DFT results

PET-MAD-S 1.6 (machine-learned potential) run on LiBeBi (space group P6₃/mmc) finished: volume = 21 Å³/atom
PBEsol run on LiNbO3 (space group P21/c), +1% uniaxial strain along [010] finished: volume = 12 Å³/atom [observed: unstrained LiNbO3 (R3c): volume = 10.62 Å³/atom (300 K, diffraction)]
PBEsol run on ZrSeTe, nanosheet finished: density of states within about 0.2 eV of the Fermi level = 0.307 states/eV per atom
LDA run on MgZnF4 (space group Cmmm) (remark: doubtful; without LO-TO splitting) finished: highest zone-center phonon = 529 cm-1
PBE run on Mg₂CdZnSe₄ (space group Pm) (remark: without LO-TO splitting) finished: highest zone-center phonon = 280 cm-1
PBE run on RuCuAl (space group F-43m) (remark: doubtful) finished: bulk modulus = 144 GPa
PBEsol run on NaPb (space group P4/mmm) finished: density of states within about 0.2 eV of the Fermi level = 0.449 states/eV per atom
r2SCAN run on Mn₂PdZn (space group P4/mmm) finished: magnetic moment = 0.0 μB/atom